Calculated properties

| compound | symmetry | case | functional | remark | result | experiment |
|---|---|---|---|---|---|---|
| BaTaBiO6 | P312 | - | HSE06 | - | volume 16.6 Å³ per atom | - |
| MgZnGeS4 | I-4 | +2.4% uniaxial deformation along [110] | r2SCAN | - | lowest optical phonon at the zone centre (negative if imaginary) 108.8 cm⁻¹; mean electronic relative permittivity 5.009; long-wavelength refractive index (mean over directions) 2.238 | - |
| RbLi2SbBr6 | R-3 | - | DSH | - | computed band gap 4.97 eV | - |
| Cd4ZnTe5 | Imm2 | - | GW (G0W0 from r2SCAN) | - | computed smallest direct gap 1.661 eV | Cd0.8Zn0.2Te (alloy, F-43m): optical gap 1.57 eV (300 K, transmission cut-on energy, optical transmission) |
| Mg2Al2Se5 | P-3m1 | - | SevenNet-l3i5+D3(BJ) (machine-learned potential) | - | volume 22.9 Å³ per atom | - |
| Mn2AlPb | I4mm | - | HSE06 | - | density of states within about 0.2 eV of the Fermi level 0.440 states/eV per atom; mean Fermi velocity 2.729 10⁵ m/s; shear modulus (Hill average) 79.32 GPa; Young's modulus (Hill average) 195.6 GPa; elastic constant C11 274.4 GPa; elastic constant C12 26.29 GPa | - |
| MgRhCuGa | Pmmm | - | MACE-MPA-0 (machine-learned potential) | - | bulk modulus 119 GPa | - |
| AuAs | Imma | - | PBEsol | without LO-TO splitting | top optical phonon 250 cm⁻¹ | - |
| Ti3AlC | Pm-3m | +0.75% uniaxial strain along [110] | PBEsol | - | computed band gap 0.00 eV | - |
| ZrIrCoAl | F-43m | +2.4% biaxial strain parallel to (001) | MACE-MPA-0 (machine-learned potential) | - | volume 15.4 Å³ per atom | - |
| Cd2Zn3S2Te3 | R3m | - | PET-OMat-S+D3(BJ) (machine-learned potential) | without LO-TO splitting | top optical phonon 311 cm⁻¹ | - |
| La4Se5S | P-1 | - | r2SCAN | - | energy of formation -2.27 eV per atom | - |
| TiZn2Ge | P4/mmm | fixed HfZn2Ge cell | r2SCAN+SOC | - | density of states within about 0.2 eV of the Fermi level 0.357 states/eV per atom; mean Fermi velocity 5.859 10⁵ m/s | - |
| Sr3P2 | P-3m1 | - | PBEsol | - | volume 29.6 Å³ per atom | - |
| 3R-WSe2 | - | - | LDA | - | computed smallest direct gap 1.732 eV | WSe2 (P63/mmc): smallest direct gap 1.62 eV (300 K, piezoreflectance) |
| SrNiSi | P4/nmm | -1% biaxial strain in the (001) plane | CHGNet 0.3.0 (machine-learned potential) | doubtful: it relaxed to a cell whose proportions differ from the given one's by over 8% | lowest optical phonon at the zone centre (negative if imaginary) -32.98 cm⁻¹ | - |
| Sn2Sb2Te5 | Cm | - | LDA | doubtful: it includes the strain energy of another functional's geometry | energy of formation -0.13 eV per atom | - |
| Hf3ZrC2N2 | P-6m2 | - | r2SCAN+rVV10 | - | density of states within about 0.2 eV of the Fermi level 0.232 states/eV per atom | - |
| IrCo2Ga3 | P4/mmm | - | HSE03 | - | computed band gap 0.00 eV | - |
| Zr6AgP2 | P-62m | - | PBEsol | without LO-TO splitting | top optical phonon 307 cm⁻¹ | - |
| β-SeO2 | - | -0.8% biaxial strain parallel to (001) | GW (G0W0 from r2SCAN) | - | computed smallest direct gap 5.942 eV | - |
| NaLuPoTe | R3m | 1 + 1 superlattice | LDA+SOC | doubtful: it includes the strain energy of another functional's geometry | energy of formation -1.03 eV per atom | - |
| AuZn4 | Immm | fixed AuAg4 cell | r2SCAN | without LO-TO splitting | top optical phonon 111 cm⁻¹ | - |
| TiNi4 | I4/m | - | HISS | - | volume 11.1 Å³ per atom | - |